Computed values

Task: estimate the DFT-PBEsol result for Bi substituting for Sn in Ge7Sn in P3m1 (1 in 4) (remark: doubtful).
Answer: substitution energy E_sub 0.77 eV

Q: What does revPBE+D3(BJ) give for the (100) surface of Au₃CuSn₄ in No. 12 (5.4 Å thick film)?
A: The vacuum work function is 4.41 eV.

Task: estimate the DFT-PBEsol result for the (110) surface of calcium hydride fluoride (CaHF) in No. 216 (9.7 Å thick film).
Answer: ionization potential (IP) 4.80 eV

Task: estimate the DFT-PBEsol result for a 2D form of lead dibromide (PbBr₂) in No. 186 (number of layers: 1).
Answer: theoretical lowest direct bandgap 3.059 eV
As measured, bulk PbBr2 (Pnma) has a band gap of 4.1 eV (8 K, two-photon excitation spectroscopy).

Task: estimate the DFT (LDA) result for a 2D form of 3R-molybdenum(IV) sulfide (number of layers: 1).
Answer: electron affinity 4.16 eV
In experiments on MoS2 (P63/mmc), the electron affinity is 4 eV.

Task: estimate the DFT-PBEsol result for the (010) surface of PdAuSn₈ in No. 21 (5.9 Å thick film) (remark: doubtful: it includes the strain energy of another functional's geometry).
Answer: specific surface energy 0.42 J/m^2

Task: estimate the DFT-PBEsol result for the (112̄0) surface of lanthanum lutetium oxide (LaLuO₃) in No. 156 (3.8 Å thick film).
Answer: ionization potential (IP) 4.50 eV

Q: What does MACE-MPA-0 (machine-learned potential) give for Hf₂Ti₃CN₄ in No. 166?
A: The single-crystal elastic constant C44 is 178.3 GPa and the VRH Poisson's ratio is 0.244.